According to DFT-LDA, SrPt$_2$Al$_9$ [P6/mmm] has a mean density of states in a window of roughly ±0.4 eV centred on E$_F$ of 0.378 states/eV per atom. According to MACE-MPA-0 (machine-learned potential), Ga$_4$PN$_2$Sb [P$\bar{4}$m2] has a formation enthalpy of -0.13 eV per atom. At the r2SCAN meta-GGA level, Ti$_2$Si$_2$TeSe [P4mm] (remark: doubtful: it relaxed to a cell whose proportions differ from the given one's by over 8%; without LO-TO splitting) shows a highest Γ-point phonon frequency of 388 cm⁻¹. At the r2SCAN meta-GGA level, NiPdAgIn [Pmmm] shows a mass density of 10.38 g cm⁻³, a ⟨d$_{NN}$⟩ of 2.757 angstrom, a unit-cell edge length a of 3.709 angstrom, a unit cell dimension b of 4.081 angstrom, a length of lattice vector c of 4.099 angstrom and an average distance from the Ni site to its 12 nearest neighbors of 2.804 angstrom. According to SevenNet-0 (machine-learned potential), rutile-type IrO$_2$ (uniaxial strain ε = +1.5% along [001]) has a volume per atom of 11.0 Å^3/atom. Measurements on unstrained IrO2 (P42/mnm) find a volume of 10.68 Å³/atom (diffraction). At the HSE06 hybrid DFT level, ZnTe [I4/m] shows a formation enthalpy of -0.50 eV per atom. Measurements on ZnTe (F-43m) find a formation enthalpy of -120 kJ/mol (298 K, thermochemical tables). According to r2SCAN meta-GGA, Cs2Al2N2S [C2/m] has a mass density of 4.322 g cm⁻³, a ⟨d$_{NN}$⟩ of 2.353 angstrom, a unit-cell edge length a of 12.55 angstrom, a unit cell dimension b of 3.442 angstrom, a length of lattice vector c of 8.680 angstrom and a conventional unit-cell parameter β of 128.9 degrees. At the r2SCAN meta-GGA level, La$_3$YIn$_4$S$_{12}$ [Pm] shows a m$_h$* (harmonic average over directions) of 0.620 m₀ and a frequency of the highest optical mode at Γ in the computed cell of 325.7 cm⁻¹.